BaLaInSe4 (P2_1, no. 4) by r2SCAN+rVV10 → mass density 5.45 g/cc, decomposition energy ΔEd (compound minus competing phases) 59 meV/atom, cohesive energy of the solid 4.61 eV/atom
CdIn2SnP4 (I-42m, no. 121) by r²SCAN → ΔHf -0.28 eV/atom
MoB2S4 (R3m, no. 160) by r2SCAN+rVV10 → mass density 3.75 g/cc, decomposition energy ΔEd (compound minus competing phases) 13 meV/atom, cohesive energy of the solid 5.11 eV/atom
Hf2BiN (P6_3/mmc, no. 194) by r²SCAN → cell volume per atom 17.6 Å³ per atom
TiSnO4 (Pbca, no. 61) by r²SCAN → net magnetization 0.00 μB per atom
SrAg2SiSe4 (I222, no. 23) by r2SCAN with the gap of HSE06, with independent particles → film extinction coefficient at 248 nm 1.61, refractive index n of the film at 248 nm 2.71
Li4LuSc3C2O4 (R3m) by r²SCAN → ε(0) 47.5
Y3InN2 (P6_3/mmc, no. 194), spin-orbit: if heavy by anisotropic Eliashberg theory in r2SCAN → r2SCAN superconducting critical temperature from the anisotropic Eliashberg equations with any spin–orbit coupling (SOC) correction applied 3.6 K
Sc3Al5O12 (Ia-3d, no. 230) by HSE06 → computed band gap 5.88 eV
BaSr2TiO5 (P4/ncc, no. 130) by HSE06 → computed band gap 4.34 eV
Al2TeS4 (I4/m) by HSE06+D3 → net magnetization 0.00 μB per atom
TaON (Pca2_1, no. 29) by HSE06 with spin-orbit coupling → overall single-axis fraction of the CBM spin texture (HSE06) 92 %, valley splitting energy at the top of the valence band with the HSE06 hybrid functional 0.000 meV, HSE06 lowest direct band gap minus fundamental band gap, both including spin–orbit coupling 0.01 eV
Li3Ti4SbO12 (R3, no. 146) by HSE06 → computed band gap 4.50 eV
(011) YTiTaO6 surface (P2_1/c, no. 14) by r²SCAN → surface energy γ 1.24 J m⁻²
Sr2AuTe (R-3m, no. 166) by r2SCAN+rVV10 → mass density 6.01 g/cc, decomposition energy ΔEd (compound minus competing phases) 150 meV/atom, cohesive energy of the solid 3.81 eV/atom, total density of states (TDOS) at EF 0.50 per eV per atom
LaBiO4 (Cmc2_1, no. 36) by HSE06 → computed smallest direct band-gap energy Eg,dir 2.48 eV, mass density 7.66 g/cc, decomposition energy ΔEd (compound minus competing phases) 66 meV/atom
LiCuIn2Te4 (I-42m, no. 121), element: Cu by r2SCAN+rVV10, harmonic → r2SCAN frequency of the lowest optical mode at Γ (negative values denote imaginary frequencies) 45 cm^-1, r2SCAN wavenumber of the highest optical mode at Γ excluding the non-analytical term 352 cm^-1, r2SCAN minimum phonon frequency ω_min over cell-doubling modes (< 0 if imaginary) 31 cm^-1, r2SCAN most negative phonon frequency (0 if no imaginary modes) 0 cm^-1, ω_max (r2SCAN) 357 cm^-1, mode-averaged phonon frequency ω_avg from the r2SCAN meta-GGA 138 cm^-1
Ti2NbC3 (P-3m1, no. 164) by r²SCAN → bulk modulus 279 GPa
GeAs (R3m, no. 160) by HSE06 → computed band gap 0.64 eV [measured: GeAs (monoclinic layered, C2/m): band gap 0.8 eV (single crystal, 77 K, scanning tunnelling spectroscopy)]
YBiZrO5 (R3m, no. 160) by r2SCAN+rVV10 → net magnetization 0.00 μB per atom
MnCo3 (Cmmm) by r²SCAN → cell volume per atom 11.6 Å³ per atom
LiIn2S4 (Fd-3m, no. 227) by r2SCAN, from the Fermi surface → mean plasma frequency 1.52 eV
Rh2H3 (R-3c, no. 167) by r²SCAN → mass density 9.37 g/cc, decomposition energy ΔEd (compound minus competing phases) 90 meV/atom, cohesive energy of the solid 3.51 eV/atom, total density of states (TDOS) at EF 0.45 per eV per atom
CuAlSi2As4 (I-4), temperature: 300 by Boltzmann equation in PET-MAD, on a structure that the potential relaxed and DFT didn't → ratio of coherences' conductivity κC to total lattice thermal conductivity at room temperature (Boltzmann equation, machine-learned force field) 0.50 %, relative weight of the four-phonon channel in the scattering of phonons that carry heat, from MLIP-based Boltzmann transport at room temperature 11.6 %, Λ50 at room temperature (phonon BTE, MLIP) 277.7 nm, κ_lat (a axis, 300 K, MLIP-BTE) 23.59 W/m·K, bb component of the lattice thermal conductivity tensor at room temperature (BTE with MLIP force constants) 23.59 W/m·K, c-axis phonon thermal conductivity κph at room temperature (Boltzmann transport equation, MLFF) 21.07 W/m·K